r2SCAN gives AmBe₂O₇Si₂ (Pmn2₁, No. 31) a computed minimum vertical gap between the valence and conduction bands of 1.28 eV and a computed band gap with SOC of 0.58 eV.

HSE06 predicts that molybdenum(III) oxide (R3̄c, No. 167) has a computed minimum vertical gap between the valence and conduction bands of 2.87 eV.

HSE06 gives LiH2PO2 (C2/m) a computed minimum vertical gap between the valence and conduction bands of 6.82 eV and a computed band gap with SOC of 6.74 eV.

HSE06 predicts that Na5FeF8 (Cmmm) has a computed minimum vertical gap between the valence and conduction bands of 5.86 eV.

r2SCAN predicts that F₄K₂Ra (I4₁/amd, No. 141) has a computed minimum vertical gap between the valence and conduction bands of 6.29 eV and a computed band gap with SOC of 6.10 eV.

HSE06 predicts that Tl2Ni(SeO4)2·6H2O (P21/c) has a computed minimum vertical gap between the valence and conduction bands of 5.36 eV and a computed band gap with SOC of 5.17 eV.

HSE06 predicts that AuCsHgSe₂ (Cmme, No. 67) has a computed minimum vertical gap between the valence and conduction bands of 2.32 eV, a computed band gap with SOC of 2.00 eV and a computed lowest direct energy gap with spin–orbit effects of 2.27 eV.

r2SCAN+U predicts that BCoO₃ (R3̄c, No. 167) has a computed minimum vertical gap between the valence and conduction bands of 1.93 eV.

HSE06 predicts that lithium yttrium polyphosphate (C2/c, No. 15) has a computed minimum vertical gap between the valence and conduction bands of 8.15 eV and a computed band gap with SOC of 8.13 eV.

HSE06 gives CaCu₄S₃ (Cmcm, No. 63) a computed minimum vertical gap between the valence and conduction bands of 1.32 eV and a computed band gap with SOC of 1.04 eV.

HSE06 predicts that lithium scandium bromide (C2, No. 5) has a computed minimum vertical gap between the valence and conduction bands of 4.55 eV, a computed band gap with SOC of 4.34 eV and a computed lowest direct energy gap with spin–orbit effects of 4.50 eV.

HSE06 predicts that yttrium tantalate (P2₁/c, No. 14) has a computed minimum vertical gap between the valence and conduction bands of 4.30 eV, a computed band gap with SOC of 4.29 eV and a computed lowest direct energy gap with spin–orbit effects of 4.29 eV. In the lab, YTaO4 (C2/c) shows an optical gap of 5.0 eV (single crystal, absorption edge from Tauc plots of polarized transmittance). In the lab, YTaO4 (phase not stated) shows an optical gap of 5.2 eV (luminescence excitation spectrum).

r2SCAN+rVV10 gives C4H8F4MoN2O4Zn (P3121) a computed minimum vertical gap between the valence and conduction bands of 3.00 eV.

HSE06 gives O₇P₂V₂ (C2/m, No. 12) a computed minimum vertical gap between the valence and conduction bands of 4.33 eV.

HSE06 predicts that C₁₅H₁₁ClN₂O₃ (P1̄, No. 2) has a computed minimum vertical gap between the valence and conduction bands of 4.29 eV and a computed band gap with SOC of 4.29 eV.

r2SCAN+U+rVV10 gives chromium pentafluoride (C2/c, No. 15) a computed minimum vertical gap between the valence and conduction bands of 0.77 eV.

r2SCAN predicts that GeLi₂PuSe₄ (P2/m, No. 10) has a computed minimum vertical gap between the valence and conduction bands of 0.18 eV and a computed band gap with SOC of 0.14 eV.

HSE06 gives CrMoO₆Y (P3̄1c, No. 163) a computed minimum vertical gap between the valence and conduction bands of 2.83 eV.

HSE06 predicts that F₅Li₂Mn (C2/c, No. 15) has a computed minimum vertical gap between the valence and conduction bands of 4.23 eV.

HSE06 predicts that Cl₂F₂HgTl₂ (I4/mmm, No. 139) has a computed minimum vertical gap between the valence and conduction bands of 3.91 eV, a computed band gap with SOC of 2.90 eV and a computed lowest direct energy gap with spin–orbit effects of 3.84 eV.

HSE06 gives Na₂O₆PuSc (R3̄, No. 148) a computed minimum vertical gap between the valence and conduction bands of 3.16 eV.

HSE06 predicts that Ir₄O₁₅Sr₇ (P2₁, No. 4) has a computed minimum vertical gap between the valence and conduction bands of 1.42 eV, a computed band gap with SOC of 1.31 eV and a computed lowest direct energy gap with spin–orbit effects of 1.31 eV.

r2SCAN+rVV10 gives GePb₂SrTe₄ (P2/m, No. 10) a computed minimum vertical gap between the valence and conduction bands of 1.04 eV and a computed band gap with SOC of 0.18 eV.

HSE06 gives AlBr₆Cs₂Na (P3̄m1, No. 164) a computed minimum vertical gap between the valence and conduction bands of 4.42 eV and a computed band gap with SOC of 4.39 eV.

r2SCAN+U gives Eu3FeO6 (Cmc21) a computed minimum vertical gap between the valence and conduction bands of 0.30 eV.

HSE06 gives Ba₃O₉Sn₂Zr (P3̄m1, No. 164) a computed minimum vertical gap between the valence and conduction bands of 4.75 eV, a computed band gap with SOC of 4.47 eV and a computed lowest direct energy gap with spin–orbit effects of 4.75 eV.

HSE06 gives C₂H₅N₄Cl (P2₁, No. 4) a computed minimum vertical gap between the valence and conduction bands of 5.21 eV and a computed band gap with SOC of 5.17 eV.

HSE06 predicts that Bi₇O₁₈Ru₃ (Cm, No. 8) has a computed minimum vertical gap between the valence and conduction bands of 1.49 eV.

HSE06 predicts that Ba2CrNbS6 (C2/m) has a computed minimum vertical gap between the valence and conduction bands of 1.29 eV.

HSE06 gives I₄K₂Sn (Cmmm, No. 65) a computed minimum vertical gap between the valence and conduction bands of 3.34 eV, a computed band gap with SOC of 2.95 eV and a computed lowest direct energy gap with spin–orbit effects of 3.17 eV.

HSE06 predicts that Eu₃GaO₆ (Cmc2₁, No. 36) has a computed minimum vertical gap between the valence and conduction bands of 3.22 eV.

HSE06 gives BaAg2SiS4 (I222) a computed minimum vertical gap between the valence and conduction bands of 2.28 eV and a computed band gap with SOC of 1.96 eV. In the lab, BaAg2SiS4 (I-42m) shows a band gap of 2.32 eV (powder, diffuse reflectance). In the lab, BaAg2SiS4 (I-42m) shows a smallest direct gap of 2.7 eV (powder, diffuse reflectance).